tetragonal calcium selenide (CaSe2) (I4/mmm), +2% uniaxial strain along [001] by PET-MAD-S 1.6+D3(BJ) (machine-learned potential) -> lowest optical phonon frequency at Γ (imaginary shown as negative) 28.04 cm-1
FeRu (R-3m) by PET-OMat-S (machine-learned potential) (remark: not the ground state) -> lowest optical phonon frequency at Γ (imaginary shown as negative) 108.9 cm-1
LaPt2Si (R-3m), +1% uniaxial strain along [11-20] by PBEsol -> average volume per atom 20 Å3/atom
MgCdAl4O8 (F-43m) by LDA -> average electron effective mass 0.34 mₑ
rock-salt NbC (Fm-3m), -2.4% biaxial strain in the (001) plane, other dimensions held by PET-OMat-S (machine-learned potential) (remark: without LO-TO splitting) -> highest Γ-point phonon frequency 563 cm-1; vs experiment: unstrained NbC (Fm-3m): zone-centre TO phonon 17 THz (zone-centre optical mode, TO and LO not distinguished)
monoclinic zirconium tin selenide (ZrSnSe4) (P2/m) by PBE -> electronic density of states near the Fermi level (within about 0.2 eV) 0.237 states/eV per atom
Pb2TiNbO6 (P4/mmm) by r2SCAN -> density ρ 8.429 g cm⁻³, mean nearest-neighbor separation 2.142 Å, unit cell dimension a 4.003 Å, unit-cell edge length c 8.003 Å, mean distance d_avg of the 6 nearest atoms from the Nb site 2.007 Å
rhombohedral bismuth, at 4.5 GPa by SevenNet-l3i5 (machine-learned potential) -> average volume per atom 33 Å3/atom; vs experiment: Bi (R-3m) at ambient pressure: volume 34.99 Å³/atom (4 K, diffraction)
hexagonal WSeTe (P63mc) by r2SCAN+rVV10 -> average volume per atom 23 Å3/atom
rhombohedral Al4P3As (R3m), +1% uniaxial strain along [11-20] by GFN1-xTB (tight binding) -> strain-induced change in total energy 0.625 meV per atom, longitudinal stress in uniaxial tension (+) or compression (−) 0.925 GPa
GeS, sheet, on the lattice of GeSe by r2SCAN -> CBM depth below vacuum 3.5 eV
KLuS2 (R-3m), at 2 GPa by r2SCAN -> lowest optical phonon frequency at Γ (imaginary shown as negative) 117.4 cm-1
cubic scandium lead carbide (Sc3PbC) (Pm-3m) by r2SCAN -> electronic density of states near the Fermi level (within about 0.2 eV) 0.499 states/eV per atom, shear modulus (VRH average) 82.42 GPa, aggregate Young's modulus Y (VRH) 195.2 GPa, stiffness matrix element C11 221.8 GPa, stiffness matrix element C12 43.40 GPa, stiffness matrix element C44 78.17 GPa
tetragonal lead hafnium titanium oxide (Pb2HfTiO6) (I4mm), +2% biaxial strain in the (100) plane, other dimensions held by PBEsol -> calculated E_g 2.2 eV
hexagonal ScMnO3 by r2SCAN -> max. atomic spin moment m_s 3.650 μB; vs experiment: ordered moment 4 μB (hexagonal, for Mn, 4.2 K, approximate)
monoclinic thallium zinc zirconium sulfide (Tl2ZnZrS4) (C2/m) by MACE-MPA-0 (machine-learned potential) (remark: without LO-TO splitting) -> highest Γ-point phonon frequency 289 cm-1